| Crystal | Symmetry | System | Method | Result | expt. |
|---|---|---|---|---|---|
| Al2CuRh | Pmm2 | - | r2SCAN | a 2.978 angstrom; lattice constant b 5.951 angstrom; c-axis length 8.854 angstrom | - |
| AlSc5N6 | P2/m | - | PBEsol | a 5.413 angstrom; lattice constant b 3.120 angstrom; c-axis length 7.637 angstrom; β (conventional cell) 90.31 degrees | - |
| NiAs-type SnAu | - | - | PBEsol | a 4.336 angstrom; c-axis length 5.540 angstrom; density 11.62 g/cm³; mean nearest-neighbor separation 2.816 angstrom; separation of the closest pair of atoms 2.770 angstrom | a = 4.31, c = 5.51 Å (NiAs type), density = 11.6 g/cm³ (NiAs type) |
| kesterite copper zinc tin sulphide | - | - | PBEsol | a 5.382 angstrom; c-axis length 10.77 angstrom | a = 5.432, c = 10.831 Å (295 K, neutron powder Rietveld refinement) |
| Ga5BAs6 | Pmm2 | Sb substituting for As (site 4 of 4), 1 in 12 | PBEsol | a 3.930 angstrom; lattice constant b 11.88 angstrom; c-axis length 5.569 angstrom; mean distance between the dopant and its 4 nearest neighbours 2.579 angstrom; relative change in volume per atom 1.950 % | - |
| AlBN2 | - | (11-20) film, about 7 Å thick (on the ordered crystal's own axes) | PBEsol | a 4.675 angstrom; lattice constant b 4.942 angstrom; mean nearest-neighbor separation 1.592 angstrom; distance between the outermost atomic planes 5.984 angstrom | - |
| Hf2CO | R-3m | - | PBEsol | a 3.229 angstrom; c-axis length 15.92 angstrom; density 13.35 g/cm³; mean nearest-neighbor separation 2.258 angstrom; separation of the closest pair of atoms 2.226 angstrom | - |
| hcp iridium | - | Mn_Ir center, x_Mn = 6.25% | PBE | a 2.745 angstrom; c-axis length 4.429 angstrom; mean distance between the dopant and its 12 nearest neighbours 2.718 angstrom; relative change in volume per atom -0.930 % | - |
| A15 AuZr3 | - | Ni_Au center, site fraction 1/8 | PBEsol | a 5.436 angstrom; mean distance between the dopant and its 12 nearest neighbours 3.002 angstrom; relative change in volume per atom -0.713 % | - |
| trigonal Te | P3121 | Sb substituting for Te, 11.1% Sb | PBE+D3(BJ) | a 4.247 angstrom; c-axis length 5.848 angstrom; relative change in volume per atom -2.925 % | - |
| GaAlAs2 | P3m1 | Ge substituting for Al, under -0.8% of biaxial strain in the (0001) plane, 1 in 9 | PBEsol | a 3.979 angstrom; c-axis length 6.647 angstrom; mean distance between the dopant and its 4 nearest neighbours 2.493 angstrom; relative change in volume per atom 0.309 % | - |
| Al2GaN3 | P6_3mc | - | PBEsol | a 3.135 angstrom; c-axis length 15.18 angstrom | - |
| MnSb4 | - | (110) surface slab, thickness: approx. 8 Å | PBE | a 5.787 angstrom; lattice constant b 6.389 angstrom; mean nearest-neighbor separation 2.698 angstrom; distance between the outermost atomic planes 7.278 angstrom | - |
| Sc7YN8 | P2/m | O_N center (site 2 of 4), site fraction 1/16 | PBEsol | a 5.537 angstrom; lattice constant b 3.193 angstrom; c-axis length 10.61 angstrom; mean distance between the dopant and its 6 nearest neighbours 2.280 angstrom; relative change in volume per atom -0.296 % | - |
| CuBi | P6_3/mmc | - | r2SCAN | a 4.363 angstrom; c-axis length 5.161 angstrom | - |
| K2Sb2Al2O7 | P-3m1 | - | r2SCAN | a 5.654 angstrom; c-axis length 8.047 angstrom | a = 5.633, c = 8.045 Å (293 K, diffraction) |